chalcopyrite copper aluminum sulfide was studied in PBE, where its average volume per atom equals 18.8 Å3/atom. Experimentally, it has a volume of 18.38 Å³/atom (diffraction).
Within PBEsol, CsCl-type PtAl is found to have an average volume per atom of 14.3 Å3/atom.